With GGA-PBEsol, we obtain for hcp Hf in P63/mmc, #194 (+1.5% biaxial strain in the (10-10) plane, other dimensions held) (remark: without LO-TO splitting) a highest phonon wavenumber at q = 0 (without LO–TO splitting) of 88 cm^-1.

Calculations on ordered Hg0.5Cd0.5Te in Ima2, #46 with GGA-PBE yield a mean atomic volume of 36.3 Å^3/atom.

When unstrained MoN (P63mc) is measured, the volume is 10.01 Å³/atom (diffraction). Calculations on delta-MoN in P63mc, #186 (+1.2% biaxial strain in the (0001) plane) with PET-MAD-S 1.6 (machine-learned potential) yield a mean atomic volume of 10.2 Å^3/atom.

Experimentally, LiNbO3 (hexagonal, R3c) has a formation enthalpy of -1365.2 kJ/mol (298 K). Calculations on paraelectric LiNbO3 with r2SCAN meta-GGA (remark: doubtful: it includes the strain energy of another functional's geometry) yield a formation energy from the elements of -2.68 eV per atom.

Calculations on Cd4Hg2STe5 in P3m1, #156 with DFT-LDA yield a formation energy from the elements of -0.30 eV per atom.

With GGA-PBEsol, we obtain for Ge2MgO6Zn in R3, #146 (-1.2% uniaxial strain along [11-20]) a mean atomic volume of 9.8 Å^3/atom.

Calculations on L12 Pt3Ti (+2.4% biaxial strain in the (001) plane) with MEAM (force field) (remark: without LO-TO splitting) yield a highest phonon wavenumber at q = 0 (without LO–TO splitting) of 301 cm^-1.

Calculations on Sc2AsPO8 in I-4m2 with r2SCAN meta-GGA yield a conduction-band effective mass of 0.89 mₑ.

Calculations on AlAs2Ga2P in I-4m2, #119 (-0.75% uniaxial strain along [100]) with GFN1-xTB (tight binding) yield a total energy per atom referenced to zero strain of 0.352 meV atom⁻¹ and a longitudinal stress in uniaxial tension (+) or compression (−) of -0.667 GPa.

With revPBE, we obtain for Cl2CsIn in Cmcm, #63 a theoretical bandgap of 2.08 eV.

Experiment gives unstrained CrO2Pd (R-3m) a band gap of 0 eV (a metal, no gap). Calculations on CrO2Pd in C2/m, #12 (+1.5% uniaxial strain along [010]) with HSE03 yield a theoretical bandgap of 0.00 eV.

Calculations on GeHf3O8 in Cmmm, #65 with r2SCAN meta-GGA yield a theoretical bandgap of 1.94 eV.

Calculations on hexagonal Co2Ge in P63/mmc, #194 with TPSS (remark: doubtful: it includes the strain energy of another functional's geometry) yield a formation energy from the elements of -0.14 eV per atom.

Calculations on AgAsClIn in I212121, #24 with GGA-PBE yield a theoretical bandgap of 0.15 eV.

With r²SCAN+rVV10, we obtain for C2HfSi in P63mc, #186 a direction-averaged hole mass mh (harmonic mean) of 1.340 mₑ.

Measurements on Ni (Fm-3m) find a volume of 10.94 Å³/atom (diffraction). Calculations on fcc Ni with r²SCAN+rVV10 yield a mean atomic volume of 10.4 Å^3/atom.